Simulation summary

At the DFT-PBEsol level, trigonal C6GeSi5 (space group No. 157) shows a lowest zone-centre optic mode frequency (negative when imaginary) of 219.2 1/cm. According to DFT-r2SCAN, rhombohedral BaMgO6Ti2 (space group No. 160) has a lowest zone-centre optic mode frequency (negative when imaginary) of -169.6 1/cm. At the DFT-PBEsol level, trigonal ordered Hg0.5Zn0.5Te (space group No. 156) (lattice fixed to that of CdZnTe2) shows a lowest zone-centre optic mode frequency (negative when imaginary) of 22.73 1/cm. At the DFT-PBE level, cubic perovskite RbMgF3 (space group Pm-3m) shows a lowest zone-centre optic mode frequency (negative when imaginary) of 140.3 1/cm, a one-third of the trace of the high-frequency dielectric tensor of 2.174, an isotropically averaged refractive index n(λ → ∞) of 1.474 and a double refraction (n_e − n_o) of 0.000. According to MACE-MPA-0 (machine-learned potential), Ge3N2O3 (space group Cmc21) has a lowest zone-centre optic mode frequency (negative when imaginary) of 74.26 1/cm. At the PET-OMat-S (machine-learned potential) level, tetrataenite (FeNi) (-1.5% biaxial strain parallel to (001)) shows a lowest zone-centre optic mode frequency (negative when imaginary) of 203.6 1/cm. According to DFT-PBE, trigonal CaN2Zn2 (space group No. 164) has a lowest zone-centre optic mode frequency (negative when imaginary) of 145.7 1/cm. According to DFT-PBE, cubic ordered AlSb0.75P0.25 (space group No. 215) has a lowest zone-centre optic mode frequency (negative when imaginary) of 70.37 1/cm. According to SevenNet-0 (machine-learned potential), monoclinic In6N5P (space group No. 8) has a lowest zone-centre optic mode frequency (negative when imaginary) of 43.09 1/cm. According to DFT-PBEsol, ScPdSn (space group F-43m) (on the lattice of ThPdSn) has a lowest zone-centre optic mode frequency (negative when imaginary) of 95.94 1/cm. According to MACE-MPA-0 (machine-learned potential), rhombohedral ordered W0.5Mo0.5N (space group No. 146) has a lowest zone-centre optic mode frequency (negative when imaginary) of 102.8 1/cm. According to PET-OMat-S (machine-learned potential), LuGaPAs (space group Pmm2) (+1.6% biaxial strain in the (010) plane) has a lowest zone-centre optic mode frequency (negative when imaginary) of 60.06 1/cm. According to PET-OMat-S (machine-learned potential), rhombohedral Cu5S2Se2Te (space group No. 160) has a lowest zone-centre optic mode frequency (negative when imaginary) of 24.39 1/cm. At the DFT (LDA) level, hexagonal ordered W0.5Mo0.5S2 (space group No. 187) shows a lowest zone-centre optic mode frequency (negative when imaginary) of 32.38 1/cm. At the DFT-PBE level, L10 CoPt (space group No. 123) shows a lowest zone-centre optic mode frequency (negative when imaginary) of 150.7 1/cm. At the DFT-r2SCAN level, a 2D sheet of tungsten disulfide (WS2) (lattice fixed to that of WSe2) shows a lowest zone-centre optic mode frequency (negative when imaginary) of 278.2 1/cm. At the PET-OMat-S (machine-learned potential) level, Sr2ZrTiO6 (space group P4/mmm) (at 5 GPa) shows a lowest zone-centre optic mode frequency (negative when imaginary) of -238.3 1/cm. At the DFT-PBEsol level, tetragonal lanthanum copper oxysulfide (LaCuOS) (space group No. 129) (under biaxial strain of +2% in the (001) plane, other dimensions fixed) shows a lowest zone-centre optic mode frequency (negative when imaginary) of 59.70 1/cm, a one-third of the trace of the high-frequency dielectric tensor of 7.606 and an isotropically averaged refractive index n(λ → ∞) of 2.758. At the DFT (LDA) level, CdI2-type tin diselenide (at 8 GPa) shows a lowest zone-centre optic mode frequency (negative when imaginary) of 160.7 1/cm. At the GFN1-xTB (tight binding) level, tetragonal Ga6InN8Sc (space group No. 111) shows a lowest zone-centre optic mode frequency (negative when imaginary) of 81.22 1/cm. According to DFT-PBE, FeIr3 (space group Pm-3m) (remark: not the ground state) has a lowest zone-centre optic mode frequency (negative when imaginary) of 97.27 1/cm. According to DFT-PBE, In4P3Sb (space group Amm2) has a lowest zone-centre optic mode frequency (negative when imaginary) of 34.24 1/cm. At the rev-vdW-DF2 level, rhombohedral B2N3Sc (space group No. 167) (lattice fixed to that of AlB2N3) shows a lowest zone-centre optic mode frequency (negative when imaginary) of -261.8 1/cm. At the DFT-PBEsol level, 4H-silicon carbide (space group No. 186) (-2.4% biaxial strain parallel to (0001)) shows a lowest zone-centre optic mode frequency (negative when imaginary) of 187.4 1/cm, a one-third of the trace of the high-frequency dielectric tensor of 7.140 and an isotropically averaged refractive index n(λ → ∞) of 2.672. In the lab, unstrained SiC (4-layer polytype, P63mc) shows an electronic permittivity of 6.78 (along c, fit to measured refractive indices). In the lab, unstrained SiC (4H, P63mc) shows a refractive index of 2.64 (at 600 nm).